## Ta2N3 in Pnma
DFT-PBE results
mean atomic volume: 12.6 Å3/atom

## La3FeN4H in I4/mcm
DFT (r2SCAN) results
mean atomic volume: 14.5 Å3/atom

## baddeleyite-type NbON in P21/c
r2SCAN+rVV10 results
mean atomic volume: 10.7 Å3/atom
experiment: volume 10.65 Å³/atom (diffraction)

## triclinic CuVF7 (copper vanadium fluoride) in No. 2
r2SCAN+U results
mean atomic volume: 13.2 Å3/atom

## rhombohedral LuBiCl6 (lutetium bismuth chloride) in No. 148
r2SCAN+rVV10 results
mean atomic volume: 27.1 Å3/atom

## Lu3Co11B4 in P6/mmm
DFT (r2SCAN) results
mean atomic volume: 11.5 Å3/atom

## Tl2HfCl6 in Fm-3m
r2SCAN+rVV10 results
mean atomic volume: 26.9 Å3/atom

## Y(OH)F2·H2O in P21/c
r2SCAN+rVV10 results
mean atomic volume: 9.0 Å3/atom

## monoclinic BaC2O4·H2O in No. 12
r2SCAN+rVV10 results
mean atomic volume: 11.4 Å3/atom
experiment: volume 11.55 Å³/atom (293 K, diffraction)

## Ba2CaReO6 in I4/m
DFT-PBE results
mean atomic volume: 15.0 Å3/atom
experiment: volume 14.56 Å³/atom (diffraction)

## orthorhombic Li3MnO4 (lithium manganese oxide) in No. 31
DFT-PBE results
mean atomic volume: 10.7 Å3/atom

## rhombohedral IrB3S3 in No. 160
DFT (r2SCAN) results
mean atomic volume: 12.2 Å3/atom

## monoclinic AgAuF9 (silver gold fluoride) in No. 8
DFT-PBE results
mean atomic volume: 18.6 Å3/atom

## hexagonal Lu2NiGe3 (lutetium nickel germanide) in No. 191
DFT (r2SCAN) results
mean atomic volume: 18.6 Å3/atom

## tetragonal Cs2Mn2AsN in No. 99
DFT (r2SCAN) results
mean atomic volume: 31.1 Å3/atom

## orthorhombic intermetallic MgIrGa in No. 43
DFT (r2SCAN) results
mean atomic volume: 14.9 Å3/atom

## tetragonal Li2MnSiS4 in No. 82
DFT (r2SCAN) results
mean atomic volume: 20.0 Å3/atom

## filled skutterudite BaOs4As12
DFT (r2SCAN) results
mean atomic volume: 18.8 Å3/atom

## monoclinic GeTa2Te4 in No. 10
r2SCAN+rVV10 results
mean atomic volume: 26.2 Å3/atom

## monoclinic CoF3 (cobalt fluoride) in No. 15
PBE+U results
mean atomic volume: 13.3 Å3/atom
experiment: CoF3 (R-3c): volume 12.09 Å³/atom (diffraction)

## orthorhombic Cs3FeO(PO4) in No. 40
r2SCAN+U results
mean atomic volume: 21.8 Å3/atom

## cubic Mg3CoO4 (magnesium cobalt oxide) in No. 221
r2SCAN+U results
mean atomic volume: 9.4 Å3/atom

## Cs5AuSn4 in I-4
DFT (r2SCAN) results
mean atomic volume: 49.4 Å3/atom

## orthorhombic NpNiB4 (neptunium nickel boride) in No. 55
DFT (r2SCAN) results
mean atomic volume: 9.7 Å3/atom